V₄C₂InSn (P6̄m2) by r²SCAN => modulus of rigidity (Hill average) 92.34 GPa, VRH Young's modulus 231.4 GPa, C11 258.9 GPa, C12 64.25 GPa, C13 124.5 GPa, C33 278.2 GPa
Hf₂TiS₅Se (P3m1), keeping the Hf₂SnS₅Se lattice by rev-vdW-DF2 => median energy of optical transitions 2.625 eV
Ti₃C₂Si (P6₃/mmc), under biaxial strain of +2% in the (101̄0) plane by r²SCAN => unit-cell parameter c 18.04 Å, crystal density 4.377 g/cm3, mean NN distance 2.208 Å, shortest center-to-vertex distance in the Ti coordination polyhedron 2.081 Å, maximum first-shell bond length around titanium 2.215 Å, out-of-plane strain normal to (101̄0) -0.943 %; vs measured: unstrained Ti3C2Si (312 MAX phase, P63/mmc): density 4.5 g/cm³; unstrained Ti3C2Si (P63/mmc): a = 3.066, c = 17.63 Å (powder X-ray diffraction)
copper(II) hexafluorozirconate (R3̄) by SevenNet-0 (machine-learned potential) (remark: doubtful: it includes the strain energy of another functional's geometry) => E − E(P3̄) -81.90 meV atom⁻¹
RbPbRhF6 (F-43m) by HSE => theoretical energy band gap 4.05 eV
C₂₂H₁₄N₂ (P2₁/c), 2 GPa by HSE06+D3(BJ) => theoretical Eg^dir 2.726 eV
Zr₂O (zirconium oxide) (P3̄m1), keeping the Ti₂O lattice by r²SCAN => theoretical energy band gap 0.00 eV
Ge₂Sn₂S₃Se (R3̄m) by PET-OMAD-S (machine-learned potential) => lowest Γ-point phonon frequency excluding acoustic modes (imaginary reported as negative) -66.83 cm⁻¹
molybdenum oxytetrachloride (I4) by HSE => theoretical Eg^dir 2.329 eV
MgGe5O6 (P4mm), at 3 GPa by rev-vdW-DF2 => harmonic average of the effective mass of holes over crystal directions 1.256 m_0
MnCr₂GeS₆ (R3), R3 chemical order, 38% hetero-pairs by GGA-PBEsol => E_f -0.56 eV per atom
pyrolusite (manganese dioxide), (001)-plane biaxial strain: +1.5%, cell clamped out of plane by LDA => magnetic moment per atom 0.00 μ_B/atom
Mg₃ZnSe₃Te (Pmm2) by GGA-PBEsol => atomic volume 26.7 Å3/atom
Cd₃Hg₂ZnTe₆ (cadmium mercury zinc telluride) (Cm), (001)-plane biaxial strain: +3%, cell clamped out of plane by r²SCAN => mean NN distance 2.825 Å, shortest center-to-vertex distance in the Zn coordination polyhedron 2.708 Å, maximum first-shell bond length around zinc 2.785 Å
intermetallic Pt₃AuCd₄ (P4/mmm) by GGA-PBEsol => average DOS within approximately ±0.2 eV of the Fermi level 0.285 states/eV per atom
C18Br2F10N2S2 (P21/c), at 2 GPa by HSE06+D3 => theoretical energy band gap 2.94 eV
intermetallic Ti₈NiZn₃ (P4/mmm) by r²SCAN => E_f -0.22 eV per atom
RhSb₃Se₃S₅ (Cm) by rev-vdW-DF2 => E_f -0.30 eV per atom
intermetallic Ni₃Ga (I4/mmm), -1.5% [110] uniaxial strain by SOGGA11 (remark: doubtful: the average over energy may be far from the value at the Fermi level itself, and can even change the other way) => average DOS within approximately ±0.2 eV of the Fermi level 1.556 states/eV per atom
Hf₃Zr₃NiSb₂ (hafnium zirconium nickel antimonide) (P6̄2m) by GGA-PBEsol => E_f -0.63 eV per atom
YLuAu6 (Pmm2), +0.75% uniaxial strain along [001] by r2SCAN+SOC => atomic volume 19.3 Å3/atom
intermetallic Mn₃Ni (I4/mmm) by MEAM (force field) => B0 146 GPa
Zr₃TaC₂N₂ (R3̄m), under biaxial strain of +1% in the (0001) plane by r²SCAN => atomic volume 12.2 Å3/atom
intermetallic La₂Ni₃MnGa₄ (P4̄m2) by LDA => average DOS within approximately ±0.2 eV of the Fermi level 0.822 states/eV per atom, spin polarization near the Fermi level 2.38 %, maximum local spin moment 2.705 μB
copper germanium selenide (Cmc2₁), under biaxial strain of -1% in the (010) plane by GGA-PBEsol => atomic volume 21.0 Å3/atom; vs measured: unstrained Cu2GeSe3 (Cc): volume 21.48 Å³/atom (293 K, diffraction)
PtCo3Al4 (P4/mmm) by HSE => theoretical energy band gap 0.00 eV
CaLaAuSSe₂ (Cmcm) by PET-OMat-S (machine-learned potential) => atomic volume 25.1 Å3/atom
Nb₂SSeTe₂ (P3m1) by TASK => average DOS within approximately ±0.4 eV of the Fermi level 0.704 states/eV per atom
MAX-phase Mo₂GaC by r²SCAN => length of lattice vector a 3.063 Å, unit-cell parameter c 13.07 Å, crystal density 8.556 g/cm3, mean NN distance 2.275 Å, shortest Mo nearest-neighbor distance 2.116 Å; vs measured: a = 3.01, c = 13.18 Å (MAX phase), density 8.79 g/cm³ (theoretical density from lattice parameters)
YWO₄ (yttrium tungsten oxide) (I4₁/a), 9 GPa by r²SCAN => average DOS within approximately ±0.4 eV of the Fermi level 0.550 states/eV per atom
intermetallic Ru₂CoNi₂Al₃ (R3m), +2% [11̄00] uniaxial strain by HSEsol (remark: doubtful: the cells may be in different spin or electronic states, so their differences needn't come from the stated change) => magnetic moment per atom 0.42 μ_B/atom
MnNi2Ga3 (P4/mmm), on the lattice of MnNi2Al3 by HSE => theoretical energy band gap 0.00 eV